monoclinic Ba<sub>2</sub>V<sub>3</sub>O<sub>9</sub> (barium vanadium oxide) (P2<sub>1</sub>, #4) by PBE+U -> unit-cell parameter a 8.639 Å, cell length b 5.913 Å, c 9.485 Å, β angle of the conventional unit cell 114.7 deg [measured: a = 8.117, b = 5.97, c = 9.29 Å (single crystal, single-crystal diffraction, on the paper's own axes)]
tetragonal ordered NaAuTe<sub>0.5</sub>Se<sub>0.5</sub> (P4mm, #99) by GGA-PBEsol -> unit-cell parameter a 4.341 Å, c 7.249 Å, density ρ 7.860 g cm⁻³, avg. NN distance r<sub>NN</sub> 2.898 Å, distance from tellurium to the closest atom in its first coordination shell 2.851 Å, longest Te–X distance (X = first-shell neighbor) 3.160 Å
zinc-blende Si<sub>0.5</sub>Ge<sub>0.5</sub> by rVV10 (remark: doubtful: it includes the strain energy of another functional's geometry) -> ΔE<sub>f</sub> 0.03 eV atom⁻¹
tetragonal Sc<sub>4</sub>YN<sub>5</sub> (scandium yttrium nitride) (I4/mmm, #139) by BLYP -> ΔE<sub>f</sub> -1.87 eV atom⁻¹
tetragonal Au<sub>5</sub>HBr<sub>4</sub> (I4/mmm, #139) by r2SCAN+D3(BJ) -> V/N 26.8 A^3/atom
TiV2NbO8 (Cmmm) by r²SCAN -> unit-cell parameter a 6.522 Å, cell length b 6.548 Å, c 5.919 Å, density ρ 4.870 g cm⁻³, avg. NN distance r<sub>NN</sub> 1.953 Å, distance from titanium to the closest atom in its first coordination shell 1.953 Å
hexagonal Nb<sub>5</sub>N<sub>6</sub> (niobium nitride) (P6<sub>3</sub>/mcm, #193), +2% (11-20) biaxial strain by r2SCAN+rVV10 -> calculated bandgap 0.00 eV
Re2Se3Te (P3m1), on the lattice of W2Se3Te by r²SCAN -> net spin moment 0.11 μB/atom
rhombohedral ordered Cs<sub>0.5</sub>Na<sub>0.5</sub>F (R-3m, #166), under biaxial strain of +1.5% in the (0001) plane, other dimensions fixed by GGA-PBE (remark: without LO-TO splitting) -> highest optical phonon frequency at Γ 246 cm^-1
trigonal HfMoN<sub>2</sub> (hafnium molybdenum nitride) (P-3m1, #164) by GGA-PBEsol (remark: doubtful) -> density of states N(E) averaged over approximately E<sub>F</sub> ± 0.2 eV 0.267 states/eV per atom, mean Fermi velocity ⟨v<sub>F</sub>⟩ 3.596 10⁵ m/s
orthorhombic CoNiSi (cobalt nickel silicide) (Amm2, #38), in the PtNiSi lattice by GGA-PBEsol -> avg. NN distance r<sub>NN</sub> 2.372 Å, mean radius of the first coordination shell around the cobalt site 2.596 Å
cubic perovskite barium metaplumbate by GGA-PBE -> V/N 16.4 A^3/atom [measured: BaPbO3 (C2/m): volume = 15.47 Å³/atom (diffraction)]
MnP-type nickel monosilicide (Pnma, #62), +1% (001) biaxial strain by PET-OMat-S (machine-learned potential) -> strain energy 1.828 meV atom⁻¹, average in-plane stress (tensile positive) 2.236 GPa
rhombohedral BaAl<sub>2</sub>HfO<sub>6</sub> (barium aluminum hafnium oxide) (R32, #155), pressurized to 4.5 GPa by PET-OMat-S+D3(BJ) (machine-learned potential) -> V/N 10.6 A^3/atom
monoclinic ordered HfGe<sub>0.5</sub>Si<sub>1.5</sub> (C2, #5) by PET-OMat-S (machine-learned potential) -> ΔE<sub>f</sub> -0.45 eV atom⁻¹
rhombohedral double perovskite TaBiBa<sub>2</sub>O<sub>6</sub>, +2% (0001) biaxial strain by GGA-PBE (remark: doubtful) -> m<sub>h</sub>* (harmonic average over directions) 0.455 mₑ